Calculated properties

When InGaSeTe [R3m] (+1.5% biaxial strain in the (0001) plane) is calculated with PET-OMAD-S+D3(BJ) (machine-learned potential) (remark: without LO-TO splitting), the highest phonon wavenumber at q = 0 (without LO–TO splitting) is 251 cm-1.

When orthorhombic Na₄O₉P₂Ti [Cmme] (uniaxial strain ∥ [001]: +2%) is calculated with PET-OMAD-S (machine-learned potential) (remark: without LO-TO splitting), the highest phonon wavenumber at q = 0 (without LO–TO splitting) is 1139 cm-1.

When tetragonal BiO₂TeY [I4mm] is calculated with DFT (LDA) (remark: without LO-TO splitting), the highest phonon wavenumber at q = 0 (without LO–TO splitting) is 477 cm-1.

We ran DFT-PBE on trigonal MoN₂W [P3m1] (remark: without LO-TO splitting) and found that its highest phonon wavenumber at q = 0 (without LO–TO splitting) is 704 cm-1.

When AlBNAs [P-6m2] is calculated with rVV10 (remark: without LO-TO splitting), the highest phonon wavenumber at q = 0 (without LO–TO splitting) is 923 cm-1.

When tetragonal Co₇Fe₈Pt [P4/mmm] is calculated with EAM (force field) (remark: without LO-TO splitting), the highest phonon wavenumber at q = 0 (without LO–TO splitting) is 289 cm-1.

We ran PET-MAD-S 1.6 (machine-learned potential) on Mg4Se3Te [P3m1] (remark: without LO-TO splitting) and found that its highest phonon wavenumber at q = 0 (without LO–TO splitting) is 321 cm-1.

We ran PET-OMat-S (machine-learned potential) on PbLaFe2O6 [R32] (remark: without LO-TO splitting) and found that its highest phonon wavenumber at q = 0 (without LO–TO splitting) is 647 cm-1.

We ran PET-OMat-S (machine-learned potential) on trigonal Au₂CuNi₃Sn₆ [P3̄m1] (remark: without LO-TO splitting) and found that its highest phonon wavenumber at q = 0 (without LO–TO splitting) is 242 cm-1.

We ran PET-OMat-S (machine-learned potential) on trigonal Fe₂Mn [P3̄m1] (-4.5% isotropic strain within the (0001) plane) (remark: without LO-TO splitting) and found that its highest phonon wavenumber at q = 0 (without LO–TO splitting) is 278 cm-1.

We ran DFT-PBEsol on Ca3AsBr3 [Pm-3m] (on the lattice of Ca3AsCl3) (remark: without LO-TO splitting) and found that its highest phonon wavenumber at q = 0 (without LO–TO splitting) is 238 cm-1.

When In2Al4NAs5 [P3m1] is calculated with GFN1-xTB (tight binding) (remark: without LO-TO splitting), the highest phonon wavenumber at q = 0 (without LO–TO splitting) is 575 cm-1.

We ran SevenNet-0 (machine-learned potential) on cubic Cs₃F₆Fe [Fm3̄m] (remark: without LO-TO splitting) and found that its highest phonon wavenumber at q = 0 (without LO–TO splitting) is 484 cm-1.

We ran DFT-PBEsol on trigonal C₆Si₅Zr [P3m1] (remark: without LO-TO splitting) and found that its highest phonon wavenumber at q = 0 (without LO–TO splitting) is 914 cm-1.

We ran DFT-r2SCAN on hexagonal Ag₂Sc [P6/mmm] (at 3 GPa) (remark: without LO-TO splitting) and found that its highest phonon wavenumber at q = 0 (without LO–TO splitting) is 188 cm-1.

We ran Tersoff (force field) on hexagonal-diamond Ge (+1.2% isotropic strain within the (0001) plane) (remark: without LO-TO splitting) and found that its highest phonon wavenumber at q = 0 (without LO–TO splitting) is 326 cm-1. As measured, unstrained Ge (4-layer polytype, P63/mmc) has a highest zone-centre phonon of 299 cm⁻¹ (powder, Raman).

When trigonal CuPdSn₂ [P3m1] is calculated with MACE-MPA-0 (machine-learned potential) (remark: without LO-TO splitting), the highest phonon wavenumber at q = 0 (without LO–TO splitting) is 198 cm-1.

When trigonal BiCu₂GaO₄ [P3̄m1] is calculated with DFT-PBEsol (remark: without LO-TO splitting), the highest phonon wavenumber at q = 0 (without LO–TO splitting) is 690 cm-1.

When monoclinic AlAuCo₂O₄ [C2/m] is calculated with MACE-MPA-0 (machine-learned potential) (remark: doubtful: it relaxed to a cell whose proportions differ from the given one's by over 8%; without LO-TO splitting), the highest phonon wavenumber at q = 0 (without LO–TO splitting) is 854 cm-1.

We ran DFT-PBEsol on trigonal MnS₂Zn [P3̄m1] (remark: not the ground state; without LO-TO splitting) and found that its highest phonon wavenumber at q = 0 (without LO–TO splitting) is 275 cm-1.

We ran SevenNet-0 (machine-learned potential) on orthorhombic BiCa₂NbO₆ [Pmm2] (remark: without LO-TO splitting) and found that its highest phonon wavenumber at q = 0 (without LO–TO splitting) is 778 cm-1.

When cubic MoW₃ [Fm3̄m] is calculated with DFT-PBE (remark: without LO-TO splitting), the highest phonon wavenumber at q = 0 (without LO–TO splitting) is 214 cm-1.

When ε-FeSi ((111) plane strained biaxially by +2%, remaining dimensions unchanged) is calculated with DFT-PBEsol (remark: without LO-TO splitting), the highest phonon wavenumber at q = 0 (without LO–TO splitting) is 462 cm-1. When unstrained FeSi (cubic B20, P213) is measured, the highest zone-centre phonon is 436 cm⁻¹ (Raman scattering).

We ran DFT-PBE on orthorhombic AlMo [Cmmm] (remark: without LO-TO splitting) and found that its highest phonon wavenumber at q = 0 (without LO–TO splitting) is 351 cm-1.